Simulation summary

We ran LAK on a (110)-oriented film of boron nitride (~8 Å thick) and found that its theoretical bandgap is 3.32 eV.
When cubic ordered Sr0.25Ca0.75 [No. 221] is calculated with MACE-MPA-0 (machine-learned potential), the bulk modulus B0 is 16 GPa.
When the (001) facet of ferrite (elemental iron) (film 21.2 angstroms in thickness) is calculated with DFT (PBE), the total magnetic moment per atom is 2.35 μ_B/atom.
When MgSiO3 [R3c] is calculated with SevenNet-l3i5+D3(BJ) (machine-learned potential), the shear modulus (VRH average) is 124.5 GPa, the Young's modulus (Voigt–Reuss–Hill average) is 315.2 GPa, the C11 is 433.6 GPa, the C12 is 167.4 GPa, the C13 is 122.0 GPa and the C33 is 346.2 GPa. Experiment gives MgSiO3 (Pnma) a shear modulus of 177 GPa (Brillouin scattering). Experiment gives MgSiO3 (phase not stated) a Young's modulus of 90 GPa (ceramic).
When a (001)-oriented cristobalite silicon dioxide surface [No. 92] (film 8.8 angstroms in thickness) is calculated with r2SCAN meta-GGA, the electron affinity (EA) is 4.29 eV. When SiO2 (phase not stated) is measured, the electron affinity is 0.9 eV.
We ran DFT (PBEsol) on cubic ZnCdAl4O8 [No. 216] and found that its volume per atom is 10.1 Å³/atom.
We ran DFT (PBE) on the (100) surface of TiNiGe [Pnma] (12.2 Å film) (remark: doubtful: it includes the strain energy of another functional's geometry) and found that its specific surface energy is 2.43 J/m^2.
We ran PET-OMAD-S (machine-learned potential) on the (11-20) surface of AgCu [R-3m] (8.3 Å film) and found that its specific surface energy is 1.35 J/m^2.